As measured, MgSiN2 (Pna21) has a bulk modulus of 184 GPa (powder). With SevenNet-0 (machine-learned potential), we obtain for chalcopyrite MgSiN2 a bulk modulus B0 of 173 GPa.
With PET-OMat-S (machine-learned potential), we obtain for AlBNP (space group P3m1) a bulk modulus B0 of 155 GPa.